Calculated properties

Q: What does PET-OMAD-S (machine-learned potential) give for PdLi (P6̄m2)?
A: The elastic stiffness coefficient c44 is 24.53 GPa, the νH is 0.307, the vL (polycrystal) is 4.576 km/s, the polycrystalline transverse sound velocity is 2.415 km/s and the elastic Debye temperature θD is 337.8 K.

Task: estimate the DFT (PBEsol) result for LiNa₃H₄ (Pm3̄m).
Answer: formation energy from the elements -0.2 eV per atom

Task: estimate the DFT (PBEsol) result for ZrHfSi₂O₈ (I4̄m2).
Answer: V/N 11 Å3/atom

Measurements on unstrained SnO2 (P42/mnm) find a band gap of 3.6 eV (0 K).
Q: What does HSE06 hybrid DFT give for rutile SnO2 (P42/mnm) (+1.5% biaxial strain in the (001) plane)?
A: The theoretical minimum direct band gap is 2.477 eV.

Experimentally, HfN (Fm-3m) has a plasma energy of 8.01 eV (film, 295 K, Drude-Lorentz fit to published optical spectra) and a plasma energy of 7.3 eV (film, 295 K, Drude-Lorentz fit to published optical spectra).
Q: What does DFT (PBEsol) give for B1 HfN (+3% biaxial strain in the (001) plane, other dimensions held)?
A: The DOS within ~0.2 eV of EF is 0.318 states/eV per atom, the mean carrier speed at the Fermi energy is 10.38 10⁵ m/s, the directionally averaged bare plasma frequency is 8.877 eV, the ab-plane unscreened plasma frequency is 8.786 eV, the bare c-axis plasma frequency ωp,c is 9.056 eV and the ρ0λ averaged over transport directions is 6.835 10⁻¹⁶ Ω m².

Experimentally, In3Y (Pm-3m) has a volume of 24.33 Å³/atom (diffraction).
Task: estimate the PET-MAD-S 1.6 (machine-learned potential) result for L12 In₃Y.
Answer: V/N 25 Å3/atom

Task: estimate the r2SCAN meta-GGA result for MgCN₂ (R3̄m).
Answer: conduction-band effective mass 0.94 m0

Task: estimate the r2SCAN meta-GGA result for GaAl2PN2 (Cm).
Answer: conduction-band effective mass 0.31 m0